We ran evGW0@r²SCAN on Ag₂InF₅ in Cmcm, no. 63 and found that its calculated direct band gap is 4.410 eV.

When Y₂O₂Te in I4/mmm, no. 139 (+2% isotropic strain within the (110) plane) is calculated with hybrid DFT (HSE06), the calculated direct band gap is 2.895 eV and the harmonic average of the effective mass of holes over crystal directions is 0.417 mₑ.

In experiments on Ba2BiTaO6 (R-3), the band gap is 3.2 eV (film, 40 nm, optical absorption). When monoclinic Ba₂BiTaO₆ (ε_biax = +3% in the (010) plane, all other strains zero) is calculated with WC, the calculated direct band gap is 2.573 eV.

We ran rev-vdW-DF2 on HfZrTiSe₆ in P312, no. 149 (ε_biax = +1.5% in the (0001) plane, all other strains zero) (remark: doubtful: the gap is so narrow that the bands may be crossed or inverted) and found that its calculated direct band gap is 0.549 eV.

Experiment gives BP (F-43m) a smallest direct gap of 4.25 eV (film, photo- and electroreflectance). We ran PBE0-1/3 on wurtzite BP in P6₃mc, no. 186 (sheared by +6.75% between the [11̄00] and [112̄0] axes) and found that its calculated direct band gap is 3.917 eV, its ΔE vs. the undeformed cell is 31.50 meV per atom and its shear stress is 13.03 GPa.

Experiment gives MgCl2 (R-3m) a band gap of 9.2 eV. When MgCl₂ in Fm3̄m, no. 225 is calculated with DFT (r2SCAN), the calculated direct band gap is 4.407 eV.

We ran hybrid DFT (HSE06) on YNiSb in F-43m (+1.6% biaxial strain in the (001) plane, other dimensions held) and found that its calculated direct band gap is 1.420 eV.

Experiment gives CsH (Fm-3m) a band gap of 4.4 eV (at zero pressure). When rocksalt CsH in Fm3̄m, no. 225 is calculated with HSE06@PBE, the calculated direct band gap is 3.164 eV.

We ran PBE0 on AlSiTe₃ in C2/m, no. 12 and found that its calculated direct band gap is 2.463 eV.

We ran DFT (r2SCAN) on Cd₂PbS₃ in P3̄m1, no. 164 (constrained to the Mg₂PbS₃ lattice) and found that its calculated direct band gap is 1.820 eV.

When AsCl₅ in P2₁/c, no. 14 is calculated with optB88-vdW, the calculated direct band gap is 1.105 eV.

When BaSrTl2I6 in R3 (+3% uniaxial strain along [0001]) is calculated with PBE0, the calculated direct band gap is 4.895 eV and the median optical excitation energy is 7.387 eV.

When K2CdSiSe4 in I-42m is calculated with PBE0, the calculated direct band gap is 3.079 eV.

When SnSeO in P3₁, no. 144 (ε_biax = +1% in the (0001) plane, all other strains zero) is calculated with hybrid DFT (HSE06), the calculated direct band gap is 2.335 eV.

When SnGe₅SeTe₅ in Cm, no. 8 (uniaxial strain ε = -3% along [001]) is calculated with hybrid DFT (HSE06), the calculated direct band gap is 0.663 eV.

We ran HSE06@PBE on a 2D slab of BiOCl and found that its calculated direct band gap is 4.665 eV.

When In5GaSe6 in Cm is calculated with rev-vdW-DF2, the calculated direct band gap is 0.172 eV.

We ran evGW@r²SCAN on Sr₃CdO₄ in Pm3̄m, no. 221 and found that its calculated direct band gap is 2.619 eV.

We ran HSE06+D3 on O1-NiO2 in P-3m1 (+3% uniaxial strain along [0001]) and found that its calculated direct band gap is 2.942 eV and its harmonic average of the effective mass of holes over crystal directions is 1.909 mₑ.

When C₆H₁₀N₄O in P1̄, no. 2 is calculated with PBE0, the calculated direct band gap is 5.906 eV.

When In₂Ga₂STe₃ in P3m1, no. 156 is calculated with MN12-SX, the calculated direct band gap is 0.768 eV.

We ran hybrid DFT (HSE06) on Li6UO6 in R-3m (+3% uniaxial strain along [1-100]) and found that its calculated direct band gap is 4.021 eV.

Experiment gives Te0.4Se0.6 (alloy, P3121) a band gap of 1.25 eV (film, transmittance and reflectance). We ran M06-2X on Se3Te2 in Cc and found that its calculated direct band gap is 3.961 eV.

We ran r²SCANh on GeS₂ in P2₁/c, no. 14 and found that its calculated direct band gap is 3.732 eV.

When Sr2AuAsO6 in C2/m (-0.75% biaxial strain in the (010) plane) is calculated with hybrid DFT (HSE06), the calculated direct band gap is 3.273 eV, the harmonic average of the effective mass of holes over crystal directions is 2.862 mₑ, the ΔE vs. the undeformed cell is 1.216 meV per atom and the average of the two in-plane principal stresses (tension taken as positive) is -1.726 GPa.

When Sn₂Te₃ in P1, no. 1 is calculated with hybrid DFT (HSE06), the calculated direct band gap is 1.041 eV.

When SiHF3 in P63 (at 8 GPa) is calculated with r²SCANh, the calculated direct band gap is 10.32 eV.

When C₂₈H₁₂F₄N₄O₂S₂ in P1̄, no. 2 (pressure: 1 GPa) is calculated with rVV10, the calculated direct band gap is 0.291 eV.

When Mg₂SiGeO₆ in P1, no. 1 (uniaxial strain ε = +0.75% along [001]) is calculated with HSE06@PBE, the calculated direct band gap is 2.554 eV.

When Hf₃ZrO₈ in I4̄2m, no. 121 is calculated with LAK, the calculated direct band gap is 5.250 eV.

We ran vdW-DF-C09 on SrTaH₇ in P2₁/m, no. 11 and found that its calculated direct band gap is 1.541 eV.

We ran r²SCAN+D3(BJ) on C5H5ClIN in P21/m (-2.25% uniaxial strain along [001]) and found that its calculated direct band gap is 2.389 eV.